First-principles data

In experiments on CaC2 (P-1), the volume is 16.32 Å³/atom (diffraction). With DFT-PBEsol, we obtain for monoclinic CaC2-II an average volume per atom of 16 A^3/atom.
With HISS, we obtain for Nd3SiN (Pm-3m) (remark: doubtful: the cells may be in different spin or electronic states, so their differences needn't come from the stated change) an average volume per atom of 23 A^3/atom.
Calculations on tetragonal V3Mn2Fe (P4/mmm) with DFT (LDA) yield a calculated band gap of 0.0 eV.
With DFT-PBEsol, we obtain for triclinic Sr4ZrPb3O12 (P-1) ((010) in-plane biaxial strain of -1.6%) an E(ε) − E(0) of 5.127 meV per atom and a mean biaxial stress (tension positive) of -3.635 GPa.